First-principles data

Calculations on tetragonal Rh2Ru4TaW [P4/mmm, No. 123] with DFT-PBEsol yield a lowest optical phonon frequency at Γ (imaginary shown as negative) of 122.0 cm-1, a ρ_ab (phonon-limited, 300 K) of 12.88 uOhm cm, a phonon-limited resistivity along the c axis at room temperature of 11.62 uOhm cm, a total EPC strength λ of 0.456 and an electron mean free path at room temperature of 7.772 nm.
Calculations on cubic CdCl6Na2Sr [Fm-3m, No. 225] with hybrid DFT (HSE06) yield a calculated E_g of 4.95 eV.
With DFT (r2SCAN), we obtain for GaAl5P6 [P-4m2] (remark: without LO-TO splitting) a maximum zone-center phonon frequency (no LO-TO splitting) of 491 cm-1.
With DFT (r2SCAN), we obtain for K2CdGeS4 [C2] (on the lattice of K2CdSnS4) an ε_s of 10.5.
Calculations on trigonal BeCdS4Zn2 [P3m1, No. 156] (shear strain of +6.75% between the [1-100] and [0001] directions) with HSE06+BSE yield a refractive index at 589 nm including excitonic effects of 2.560.
Calculations on rhombohedral AlAs4B3 [R3m, No. 160] (10 GPa) with PET-MAD-S 1.6 (machine-learned potential) yield a volume of 14.6 Å^3/atom.
With DFT-PBEsol, we obtain for CSi2 [I-4m2] a volume of 12.9 Å^3/atom.
Calculations on monoclinic ordered Mg0.75Zn0.25Se0.25Te0.75 [Cm, No. 8] with vdW-DF-cx (remark: doubtful: it includes the strain energy of another functional's geometry) yield an enthalpy of formation of -0.80 eV atom⁻¹.
Calculations on cubic B3InN4 [P-43m, No. 215] with TASK yield a CBM effective mass of 0.81 m_0.
With hybrid DFT (HSE06), we obtain for CdCu6In [P-6m2] (remark: doubtful) a density of states within about 0.2 eV of the Fermi energy of 0.281 states/eV per atom.
With vdW-DF2, we obtain for monoclinic Br2Cl2KPdRb [P2/m, No. 10] a volume of 33.9 Å^3/atom.
Calculations on PbSn3SeS3 [Amm2] with PET-OMat-S (machine-learned potential) yield a volume of 26.5 Å^3/atom.
Calculations on cubic CoNi3Si8 [Pm-3m, No. 221] (under uniaxial strain of -2.25% in the [110] direction) with DFT-PBEsol yield a volume of 12.7 Å^3/atom.
With DFT-PBEsol, we obtain for tetragonal ordered Ba0.8Sr0.2O [I4/m, No. 87] (shear strain of +3.38% between the [110] and [001] directions) (remark: without LO-TO splitting) a maximum zone-center phonon frequency (no LO-TO splitting) of 301 cm-1.
Calculations on tetragonal ordered Na0.5Li0.5GaTe2 [I-4, No. 82] with PET-OMAD-S+D3(BJ) (machine-learned potential) yield a C11 of 44.48 GPa, a C12 of 25.96 GPa, a C13 of 26.27 GPa, a C33 of 23.89 GPa and a C44 of -1.28 GPa.
Calculations on CaLa2Zn [P4/mmm] (+1.6% biaxial strain in the (100) plane) with DFT-PBEsol (remark: without LO-TO splitting) yield a maximum zone-center phonon frequency (no LO-TO splitting) of 138 cm-1.
Calculations on Cu3AgGe2S4Te2 [P1] with DFT (r2SCAN) yield a CBM effective mass of 0.12 m_0.
Calculations on orthorhombic CuPPtSe2 [Cmc21, No. 36] (keeping the PtCuPS2 lattice) with hybrid DFT (HSE06) (remark: doubtful) yield a calculated E_g of 0.47 eV.
With DFT-PBEsol, we obtain for tetragonal ordered GaAs0.25P0.25Sb0.5 [I-4, No. 82] (under uniaxial strain of +1.5% in the [100] direction) a total energy per atom referenced to zero strain of 1.251 meV atom⁻¹ and a tension-positive uniaxial stress of 1.098 GPa.
Calculations on monoclinic NiRh4 [C2/m, No. 12] with DFT (r2SCAN) yield a net magnetization of 0.24 μB per atom.
With DFT-PBEsol, we obtain for trigonal BiO6SbSr [P312, No. 149] a Debye temperature derived from elastic moduli of 346.2 K.
Calculations on half-Heusler BiHfRh with DFT-PBEsol yield a harmonic average of the effective mass of holes over crystal directions of 0.211 m_0, a Hill-averaged shear modulus G_H of 55.92 GPa, a Hill Young's modulus E_H of 148.1 GPa, a C11 of 216.3 GPa and a C12 of 102.0 GPa.
With PET-OMat-S (machine-learned potential), we obtain for trigonal As2EuMg2 [P-3m1, No. 164] a volume of 24.6 Å^3/atom.
With DFT-PBEsol, we obtain for trigonal AlGa2N3 [P3m1, No. 156] a calculated E_g of 2.29 eV. Measurements on AlGa2N3 (alloy, P63mc) find a band gap of 4.09 eV (film, photoluminescence peak).